DFT results

| compound | symmetry | system | experiment | functional | remark | result |
|---|---|---|---|---|---|---|
| Zn₂SO₄ | P2/c, monoclinic | - | - | PBE0@PBE | - | calculated bandgap energy 4.30 eV |
| HfWO₅ | I4mm, tetragonal | at 4 gigapascals | - | HSE06@PBE | - | calculated bandgap energy 3.37 eV |
| cubic BaMoO₃ | - | at 10 gigapascals | - | DFT-PBE | without LO-TO splitting | ω_max(Γ) 589 cm-1 |
| CdMg₄SSe₄ | Imm2, orthorhombic | - | - | PET-OMat-S (machine-learned potential) | without LO-TO splitting | ω_max(Γ) 337 cm-1 |
| Fe3Al | Fm-3m | - | ordered moment = 1.5 μB (for Fe) | DFT-PBEsol | - | D(E) averaged from about 0.2 eV below to about 0.2 eV above EF 0.863 states/eV per atom; average band velocity magnitude at EF 2.497 10⁵ m/s; spin polarization near the Fermi level -36.69 %; maximum local spin moment 2.335 Bohr magnetons |
| MnCoNiGe | F-43m, cubic | - | - | PET-OMat-S (machine-learned potential) | - | E_form -0.21 eV per atom |
| Hf₂TiVO₈ | Cmm2, orthorhombic | - | - | MACE-MPA-0 (machine-learned potential) | without LO-TO splitting | ω_max(Γ) 743 cm-1 |
| ordered W₀.₅Mo₀.₅O₃ | - | nanosheet | - | DFT (LDA) | doubtful | electron affinity χ 8.36 eV |
| L12 SnPt₃ | - | - | formation enthalpy = -200 kJ/mol (give or take 0.022, at 298 K, by direct calorimetry) | DFT-PBE | - | E_form -0.38 eV per atom |
| TiGe₂O₆ | C222, orthorhombic | - | - | DFT-PBE | doubtful | electron effective mass 1.81 mₑ |
| β-tin selenide | - | - | SnSe (Pnma): smallest direct gap = 1.3 eV | DFT-PBE | doubtful: the k-points may have missed a band edge, or a crossing of bands | calculated direct band gap 0.558 eV |
| NaBa3N | P63/mmc | -1% biaxial strain in the (10-10) plane | - | PET-OMat-S (machine-learned potential) | - | elastic strain energy 0.671 meV per atom; mean biaxial stress (tension positive) -0.255 GPa |
| TeSe | C2, monoclinic | - | - | revPBE+D3(BJ) | - | V/N 27.2 Å^3/atom |
| Ag₃Pd₃Sn₂ | Pm, monoclinic | lattice parameters set to Ag₃Cu₃Sn₂ values | - | DFT (r2SCAN) | - | calculated bandgap energy 0.00 eV |
| InBN₂ | R3m, rhombohedral | at 10 gigapascals | - | optB88-vdW | - | direction-averaged hole mass mh (harmonic mean) 0.369 mₑ |
| CaBaZr₂O₆ | P4/mmm, tetragonal | - | - | MACE-MPA-0 (machine-learned potential) | - | V/N 14.9 Å^3/atom |
| FeNbSe₄ | P2/m, monoclinic | at 1 gigapascals | - | rev-vdW-DF2 | - | V/N 19.8 Å^3/atom |
| zinc gallate (ZnGa₂O₄) | - | nanosheet | - | DFT-PBEsol | - | average nearest-neighbor distance 1.864 Å; out-of-plane distance between the outermost atoms 7.092 Å; lattice constant a 3.091 Å; average distance from the O site to the atoms in its nearest-neighbour shell 1.968 Å |
| WTiCN | P-3m1, trigonal | ε_biax = +1.5% in the (0001) plane | - | WC | doubtful: it includes the strain energy of another functional's geometry | elastic strain energy 3.728 meV per atom |
| MnCoF₄ | Cmm2, orthorhombic | uniaxially strained by +1.6% along [010] | - | revPBE | - | net spin moment 0.00 Bohr magnetons per atom |
| Hf2Ta2NbC5 | R-3m | -1% biaxial strain in the (0001) plane | - | DFT-PBEsol | - | D(E) averaged from about 0.2 eV below to about 0.2 eV above EF 0.267 states/eV per atom; elastic strain energy 4.557 meV per atom; mean biaxial stress (tension positive) -6.303 GPa |
| Al3PAsSb | P3m1 | - | - | DFT-PBEsol | - | direction-averaged hole mass mh (harmonic mean) 0.234 mₑ |
| Sn2Si3C5 | R3m | - | - | DFT-PBEsol | - | D(E) averaged from about 0.2 eV below to about 0.2 eV above EF 0.111 states/eV per atom |
| ScMn₆Ge₆ | P6/mmm, hexagonal | - | - | DFT-PBEsol | - | net spin moment 0.88 Bohr magnetons per atom |